Simulation summary

Fe2Co2Ni3 (I4mm); DFT (LDA); net magnetization: 1.4 Bohr magnetons per atom
In3GaSe3S (P3m1); HSE06@PBE; calculated minimum direct energy gap: 1.141 eV
ordered Ga0.75Al0.25N (Pm); GFN1-xTB (tight binding); polycrystalline shear modulus in the Voigt-Reuss-Hill approximation: 51.69 GPa; VRH Young's modulus: 131.8 GPa; Poisson's ratio ν_H in the Hill approximation: 0.275; calculated Vickers hardness (empirical relation): 7.806 GPa; polycrystalline longitudinal elastic wave velocity v_l: 5.926 km s⁻¹; transverse wave speed c_T in a polycrystalline solid: 3.303 km s⁻¹
Fe3MnPtNi (P4mm), -2.25% biaxial strain in the (001) plane, other dimensions held; DFT (r2SCAN); near-Fermi-level density of states (DOS, window half-width ≈ 0.2 eV): 0.410 states/eV per atom; degree of spin polarisation around E_F: 13.63 %; largest local spin magnetic moment μ_spin: 3.018 Bohr magnetons
HgMn3Te4 (P-3m1), no spin; DFT (PBE); lattice parameter a: 4.039 Å; unit cell dimension c: 13.06 Å; density: 7.883 g/cm3; mean nearest-neighbour (NN) spacing: 2.660 Å
delafossite LaCuO2; DFT (PBE) (remark: without LO-TO splitting); highest phonon wavenumber at q = 0 (without LO–TO splitting): 621 cm-1 [experiment: highest zone-centre phonon = 652 cm⁻¹ (3-layer polytype, powder, Raman)]
ordered In0.5Al0.5N (P3m1), +1.5% uniaxial strain along [0001]; PET-OMat-S (machine-learned potential); elastic strain energy: 2.317 meV/atom; stress along the uniaxial loading direction (positive for tension): 3.802 GPa
CoBrCl, two-dimensional (2D) nanosheet, +1% biaxial strain in its plane; PW91; net magnetization: 1.0 Bohr magnetons per atom
TiNb3Ru4 (Cmmm); DFT (PBE); near-Fermi-level density of states (DOS, window half-width ≈ 0.2 eV): 1.044 states/eV per atom
Ba2FeNbO6 (Fm-3m); hybrid DFT (HSE06); largest local spin magnetic moment μ_spin: 4.226 Bohr magnetons
MoSTe (R3m); GW (G0W0 from PBE); calculated band gap: 0.6 eV
SnZnTe2 (R-3m), at 4 GPa; PBEsol+D3(BJ); calculated band gap: 0.0 eV
ordered Si0.5Ge0.5 (P6_3/mmc); PET-MAD-S 1.6 (machine-learned potential); ΔE relative to Cm: 491.8 meV/atom
FePtSi4 (R-3m); PET-OMat-S (machine-learned potential); polycrystalline shear modulus in the Voigt-Reuss-Hill approximation: 46.10 GPa; VRH Young's modulus: 125.7 GPa; C11: 203.3 GPa; C12: 121.4 GPa; C13: 122.8 GPa; C33: 239.7 GPa
Fe2CoNi (P4/mmm), at 7.5 GPa; DFT (PBEsol); near-Fermi-level density of states (DOS, window half-width ≈ 0.4 eV): 1.076 states/eV per atom; degree of spin polarisation around E_F: -65.49 %; largest local spin magnetic moment μ_spin: 2.677 Bohr magnetons
ordered Mg0.5Cd0.5S (P3m1), +1.5% uniaxial strain along [11-20]; DFT (PBE); atomic volume: 25 A^3/atom
VSnSe2S2 (P3m1), -1.5% uniaxial strain along [1-100]; PBE+D3(BJ); lattice parameter a: 3.520 Å; unit cell dimension c: 11.61 Å; density: 5.171 g/cm3; mean nearest-neighbour (NN) spacing: 2.506 Å; d_min(V–first shell): 2.381 Å; distance from V to its farthest first-shell neighbor: 2.566 Å
TiSiO4 (F-43m); DFT (PBEsol); calculated minimum direct energy gap: 4.326 eV
Hf2Zr2NbN5 (I4/mmm), +2% biaxial strain in the (110) plane; DFT (PBE); lattice strain Δd/d_0 of the (110) planes: -0.726 %
ZrMoN2 (P-6m2); DFT (PBEsol); atomic volume: 13 A^3/atom
InP (R-3m); DFT (PBE); atomic volume: 27 A^3/atom [experiment: InP (F-43m): volume = 25.03 Å³/atom (diffraction)]
ordered In0.75Ga0.25Se (P3m1); GW (G0W0 from PBEsol); calculated minimum direct energy gap: 0.936 eV
fluorite-type Al2Pt; PET-OMat-S (machine-learned potential); polycrystalline shear modulus in the Voigt-Reuss-Hill approximation: 20.40 GPa; VRH Young's modulus: 58.20 GPa; C11: 151.2 GPa; C12: 122.5 GPa; C44: 25.77 GPa; Poisson's ratio ν_H in the Hill approximation: 0.426
In4AlAsSb4 (R-3m); DFT (r2SCAN); density: 6.637 g/cm3; mean nearest-neighbour (NN) spacing: 2.919 Å; lattice parameter a: 4.162 Å; unit cell dimension c: 52.44 Å; average distance from the Al site to its 6 nearest neighbors: 2.863 Å